Al2C3Zr5 [R-3m, No. 166] | PET-OMAD-S (machine-learned potential) (remark: without LO-TO splitting) | top zone-centre optical mode: 574 cm⁻¹
BaCaN4 [C2, No. 5], +1.5% shear strain between [001] and [010] | r2SCAN | mean NN distance: 1.644 Å | minimum distance from Ba to its nearest neighbors: 2.595 Å | longest center-to-vertex distance in the Ba coordination polyhedron: 3.021 Å
Sc4FeZnAlGa [R3m] | rev-vdW-DF2 | DOS near EF (about ±0.2 eV): 0.554 states/eV per atom
Bi2SnZn [I-42d, No. 122] | SOGGA11 | calculated E_gap: 0.00 eV
Ga2Mo [P6222, No. 180], -1.5% biaxial strain in the (0001) plane | PET-OMat-S (machine-learned potential) | mean atomic volume: 17.6 Å^3/atom
AtCN [R3m, No. 160] | LDA | E_f: 0.55 eV per atom
C8H8O2Te2 [P-1, No. 2], +1% biaxial strain in the (001) plane | rMGGAC | calculated lowest direct bandgap: 1.006 eV
Al8Cu3Nb [C222, No. 21], at 12 GPa | r2SCAN | mean atomic volume: 14.4 Å^3/atom
Cu3Se2 [R32, No. 155], at 4 GPa | HISS | mean atomic volume: 16.2 Å^3/atom; vs measured: Cu3Se2 (P-421m) at ambient pressure: volume = 17.54 Å³/atom (diffraction)
FeSi2 [P4/mmm, No. 123] | r2SCAN | DOS near EF (about ±0.2 eV): 0.386 states/eV per atom | Fermi velocity averaged over the Fermi surface: 2.513 10⁵ m/s
CdO2Sn [Pmm2, No. 25], at 16 GPa | r2SCAN+D3(BJ) | mass per unit volume: 8.426 g cm⁻³ | mean NN distance: 2.115 Å | minimum distance from O to its nearest neighbors: 2.065 Å | longest center-to-vertex distance in the O coordination polyhedron: 2.484 Å | relative volume change: -22.48 %
Cd2MgPd5 [I4/mmm, No. 139], on the lattice of MgPd5Zn2 | GAM | DOS near EF (about ±0.2 eV): 0.249 states/eV per atom